DFT-HSE06 predicts that orthorhombic Bi2InTaO7 (Imma, No. 74) has a calculated least direct gap of 3.24 eV, a calculated band gap with spin-orbit coupling of 2.84 eV and a calculated least direct gap with spin-orbit coupling of 2.84 eV. Experimentally, Bi2InTaO7 (Fd-3m) has a band gap of 2.81 eV. DFT-HSE06 predicts that tetragonal Na2CdSiO4 (I-4, No. 82) has a calculated least direct gap of 4.61 eV and a calculated band gap with spin-orbit coupling of 4.10 eV. DFT-HSE06 gives tetragonal ordered Sn0.8Ge0.2Se (I4, No. 79) a calculated least direct gap of 0.54 eV, a calculated band gap with spin-orbit coupling of 0.35 eV and a calculated least direct gap with spin-orbit coupling of 0.35 eV. DFT-HSE06 gives tetragonal LiAlH4 (I41/a, No. 88) a calculated least direct gap of 5.03 eV and a calculated band gap with spin-orbit coupling of 5.03 eV. DFT-HSE06 gives monoclinic Tl2Cu3RhF12 (C2/m, No. 12) a calculated least direct gap of 1.57 eV. DFT-HSE06 predicts that tinaksite (K2NaCa2TiSi7O19(OH)) has a calculated least direct gap of 5.36 eV and a calculated band gap with spin-orbit coupling of 5.36 eV. DFT-r2SCAN predicts that KCoZrS3 (P21/m) has a calculated least direct gap of 0.62 eV. DFT-HSE06 gives Mn3Cr2Ti(PO4)6 (P1) a calculated least direct gap of 1.40 eV. DFT-HSE06 predicts that rhombohedral Ba6As3N (R-3, No. 148) has a calculated least direct gap of 1.36 eV and a calculated band gap with spin-orbit coupling of 1.23 eV. DFT-HSE06 predicts that Ti(HAsO4)2·H2O (P21/c) has a calculated least direct gap of 5.02 eV and a calculated band gap with spin-orbit coupling of 4.98 eV. DFT-HSE06 gives monoclinic C10H17NO3 (P21, No. 4) a calculated least direct gap of 6.36 eV and a calculated band gap with spin-orbit coupling of 6.36 eV. DFT-HSE06 gives monoclinic BaFe2Nb2(PO4)6 (P21/c, No. 14) a calculated least direct gap of 4.05 eV. DFT-HSE06 predicts that tetragonal LaBiOS2 has a calculated least direct gap of 1.24 eV, a calculated band gap with spin-orbit coupling of 0.68 eV and a calculated least direct gap with spin-orbit coupling of 0.68 eV. As measured, it has a band gap of 1.0 eV (tetragonal layered, CeOBiS2 type, powder, diffuse reflectance) and a band gap of 1.1 eV (layered BiS2-type, ceramic, 300 K, ultraviolet photoemission). DFT-HSE06 gives monoclinic Sr2NiSbO6 (C2/m, No. 12) a calculated least direct gap of 1.50 eV. DFT-HSE06 predicts that C8H7Br3N2O3 (P-1) has a calculated least direct gap of 4.09 eV and a calculated band gap with spin-orbit coupling of 4.09 eV. DFT-HSE06 gives monoclinic Cu2ZrSe3 (P21/m, No. 11) a calculated least direct gap of 1.09 eV and a calculated band gap with spin-orbit coupling of 1.01 eV. DFT-HSE06 gives RhF4 (Cmmm) a calculated least direct gap of 2.07 eV. DFT-HSE06 gives orthorhombic K2B2Se3O10 (Pnma, No. 62) a calculated least direct gap of 5.65 eV and a calculated band gap with spin-orbit coupling of 5.64 eV. DFT-HSE06 gives BeP2N4 (R-3) a calculated least direct gap of 5.88 eV and a calculated band gap with spin-orbit coupling of 5.59 eV. DFT-HSE06 gives Y4AlSbS9 (Aea2) a calculated least direct gap of 3.28 eV, a calculated band gap with spin-orbit coupling of 3.14 eV and a calculated least direct gap with spin-orbit coupling of 3.22 eV. DFT-HSE06 predicts that rhombohedral Li2NbI6 (R-3, No. 148) has a calculated least direct gap of 1.10 eV. DFT-HSE06 gives orthorhombic Cs3Cd(NO3)I4 (Pnma, No. 62) a calculated least direct gap of 4.23 eV, a calculated band gap with spin-orbit coupling of 3.95 eV and a calculated least direct gap with spin-orbit coupling of 3.95 eV. DFT-HSE06 predicts that rhombohedral Ba4RuRe2O12 (R-3m, No. 166) has a calculated least direct gap of 1.11 eV, a calculated band gap with spin-orbit coupling of 1.00 eV and a calculated least direct gap with spin-orbit coupling of 1.00 eV. DFT-HSE06 gives triclinic C26H36N4O6 (P-1, No. 2) a calculated least direct gap of 4.81 eV and a calculated band gap with spin-orbit coupling of 4.80 eV.